Calculated properties

* Al<sub>4</sub>P<sub>3</sub>As (space group Amm2, no. 38), under biaxial strain of -3% in the (010) plane: DFT-PBEsol average volume per atom 20.2 Å³ per atom
* nickel germanide (space group P2<sub>1</sub>3, no. 198): PET-MAD-S 1.6 (machine-learned potential) average volume per atom 12.9 Å³ per atom [observed: NiGe (Pnma): volume = 13.40 Å³/atom (diffraction)]
* Yb-Lu-Co compound YbLuCo<sub>4</sub> (space group I-4m2, no. 119): DFT-PBEsol (remark: doubtful) average volume per atom 14.2 Å³ per atom
* Hg<sub>3</sub>SbAs<sub>2</sub>P<sub>3</sub> (space group P31m, no. 157): HSE06+D3(BJ) average volume per atom 24.7 Å³ per atom
* GeSi<sub>3</sub> (space group P-6m2, no. 187), under biaxial strain of -3% in the (0001) plane: Tersoff (force field) average volume per atom 19.7 Å³ per atom
* thallium oxychloride (space group Pmmn, no. 59): rev-vdW-DF2 average volume per atom 21.4 Å³ per atom
* FeCd2 (space group Cmcm): SevenNet-0 (machine-learned potential) average volume per atom 18.0 Å³ per atom
* rubidium potassium thallium iodide Rb<sub>2</sub>KTlI<sub>4</sub> (space group P2/m, no. 10), uniaxial strain ε = +2.4% along [100]: DFT-r2SCAN average volume per atom 47.7 Å³ per atom
* Cd2ZnS3 (space group P63mc): DFT-r2SCAN average volume per atom 23.4 Å³ per atom
* Pt-Au-Zn compound PtAu<sub>2</sub>Zn (space group P4mm, no. 99): DFT-r2SCAN average volume per atom 15.9 Å³ per atom
* Ru2Rh (space group I4/mmm): DFT-HSE06 average volume per atom 13.3 Å³ per atom
* Ga3AlP2Sb2 (space group Cmm2), +4.5% uniaxial strain along [001]: r2SCAN+rVV10 average volume per atom 24.6 Å³ per atom
* monoclinic aluminum niobate: MACE-MPA-0 (machine-learned potential) average volume per atom 12.3 Å³ per atom
* chalcopyrite copper gallium sulfide, under biaxial strain of +1.5% in the (001) plane: MS-PBEl average volume per atom 19.2 Å³ per atom [observed: unstrained CuGaS2 (I-42d): volume = 18.72 Å³/atom (diffraction)]
* Ca2CdZnTe4 (space group I-4): DFT-PBEsol average volume per atom 36.2 Å³ per atom
* C54-titanium disilicide: PET-OMat-S (machine-learned potential) average volume per atom 14.1 Å³ per atom [observed: volume = 14.14 Å³/atom (diffraction)]
* BaMgSe<sub>2</sub>O<sub>6</sub> (space group R-3, no. 148): r2SCAN+D3(BJ) average volume per atom 14.7 Å³ per atom
* calcium bismuth zirconium oxide CaBi<sub>2</sub>ZrO<sub>6</sub> (space group R3, no. 146), pressure: 3 GPa: r2SCAN+D3(BJ) average volume per atom 14.3 Å³ per atom
* barium calcium telluride BaCa<sub>4</sub>Te<sub>5</sub> (space group C2/m, no. 12), under biaxial strain of -4.5% in the (001) plane: DFT-PBEsol average volume per atom 31.3 Å³ per atom
* GaSiSb (space group P-3m1): MS1 average volume per atom 25.8 Å³ per atom
* In4Ga2As3Sb3 (space group P3m1), -1% uniaxial strain along [1-100]: DFT-PBEsol average volume per atom 29.4 Å³ per atom
* potassium sodium copper arsenide K<sub>3</sub>NaCu<sub>2</sub>As<sub>2</sub> (space group Pm, no. 6): DFT-r2SCAN average volume per atom 26.2 Å³ per atom
* zinc-blende magnesium telluride, under biaxial strain of -2% in the (111) plane: DFT-r2SCAN average volume per atom 32.9 Å³ per atom [observed: unstrained MgTe (P63mc): volume = 32.42 Å³/atom (diffraction)]
* cesium sodium selenide CsNaSe (space group P4<sub>2</sub>/mmc, no. 131): DFT-r2SCAN average volume per atom 41.1 Å³ per atom [observed: CsNaSe (P4/nmm): volume = 33.56 Å³/atom (diffraction)]